Simulation summary

crystal	space group	system	functional	remark	result	lab value
CuC4N2H4Cl2	-	neutral Cl vacancy in a sheet, 26-atom cell	PBEsol	-	total spin moment per cell 1 μB; largest atomic spin magnetic moment 0.315 μB	-
FeAs₄(001)	C2/m, no. 12	13.9 Å thick film	PBEsol+DMFT	-	calculated Eg 0.0 eV	-
Cu₂HgSnS₄	I-42m, no. 121	Ge substitutional on Sn, site fraction 1/4	r2SCAN	-	ΔE_sub 0.1 eV	-
Heusler TiCu₂Al	-	-	r2SCAN	-	a-axis lattice constant 5.983 Å	a = 6.024 Å (diffraction)
L12 TaRh₃(111)	Pm-3m, no. 221	17.8 Å thick film	PET-OMAD-S (machine-learned potential)	-	surface energy 2.4 J m-2	-
TiSn3S6Se2	C2	neutral S-on-Sn antisite (next to 4 S and 2 Se), 24-atom cell, from the pure elements	r2SCAN-L	doubtful: it includes the strain energy of another functional's geometry	defect formation energy 2.3 eV	-
Rb₂NbF₆	P-3m1, no. 164	-	r2SCAN	-	a-axis lattice constant 6.166 Å; cell length c 4.562 Å	a = 6.071, c = 4.801 Å (293 K, diffraction)
CrNi₅Zn₄(110)	P4/mmm, no. 123	3.6 Å thick film	r2SCAN	-	density of electronic states g(E) within roughly 0.2 eV on either side of the Fermi level 0.867 states/eV per atom	-
β-SrSi2	I41/amd	Zr substituting for Sr, 1 in 10	SOGGA	-	density of electronic states g(E) within roughly 0.4 eV on either side of the Fermi level 0.310 states/eV per atom	-
YSc₂InN₄	P2/m, no. 10	-	WC	-	electron effective mass 0.28 m0	-
YCuP(11-20)	P-6m2, no. 187	7.8 Å thick film	v2-sregTM	-	E_vac − EF 3.9 eV	-
LiZn₂GaSe₄	I-42m, no. 121	-	r2SCAN	-	calculated maximum gap around the Fermi energy 2.230 eV; calculated HOMO-LUMO gap 2.230 eV	-
Ga₂Al₁₀As₃P₅Sb₄	Cm, no. 8	-	HSE06	doubtful: it includes the strain energy of another functional's geometry	mixing enthalpy with respect to P3m1 GaAl₅As₄Sb₂ and P3m1 GaAl₅P₄Sb₂ 4.494 meV atom⁻¹	-
SrNb₂O₆	C2/m, no. 12	-	r2SCAN	-	mean interatomic distance between niobium and its 6 nearest neighbouring atoms 2.027 Å	-
TiVMo₂N₄(11-20)	P3m1, no. 156	7.0 Å thick film	HSEsol+SOC	doubtful: it includes the strain energy of another functional's geometry	surface energy 2.7 J m-2	-
ScPdP	Pnma, no. 62	neutral antisite Pd on the P sublattice, supercell size: 24 atoms, reference: pure elements	BEEF-vdW	doubtful: it includes the strain energy of another functional's geometry	defect formation energy 2.4 eV	-